MEAM (force field) predicts that Fe1 Mn1 Ni6 (Cmmm) has an incompressibility of 181 GPa.
PBE predicts that Cd2 S1 Se1 (P4/mmm) has a volume per atom of 22.0 A^3/atom.
When I1 K1 (Fm-3m) is measured, the volume is 43.78 Å³/atom (diffraction). r2SCAN predicts that I1 K1 (Fm3̄m) has a volume per atom of 44.6 A^3/atom.
LDA predicts that Ge3 N8 Si3 (C2) ((010) biaxial strain, ε∥ = +2%, ε⊥ = 0) (remark: doubtful) has a reciprocal of the direction-averaged inverse hole effective mass of 1.456 mₑ.
PET-MAD-S 1.6+D3(BJ) (machine-learned potential) gives Bi2 Sb1 Sc1 Te6 (R3m) ((0001) plane strained biaxially by -1.2%) a volume per atom of 32.5 A^3/atom.
When Ag1 Ca1 (Cmcm) is measured, the volume is 27.05 Å³/atom (diffraction). PET-OMat-S (machine-learned potential) gives Ag1 Ca1 (Cmcm) a volume per atom of 27.4 A^3/atom.
MACE-MPA-0 (machine-learned potential) gives S5 Te1 Zr1 (Amm2) a formation energy per atom of -0.37 eV per atom.
LDA predicts that Al2 S1 Se1 (R3m) has a formation energy per atom of -0.89 eV per atom.
RPBE predicts that Al1 P2 Sb1 (P4̄m2) has a volume per atom of 26.0 A^3/atom.
MACE-MPA-0 (machine-learned potential) gives Au2 Ni5 (C2/m) ((001) plane strained biaxially by -2%) a strain energy of 7.472 meV/atom and an average in-plane normal stress (+ tensile, − compressive) of -4.737 GPa.
LDA predicts that B2 NiGa (Pm3̄m) has an incompressibility of 185 GPa.
PBEsol gives O6 Si2 Sn1 (C2/c) ((100) plane strained biaxially by +1%) a computed minimum direct band gap of 3.250 eV.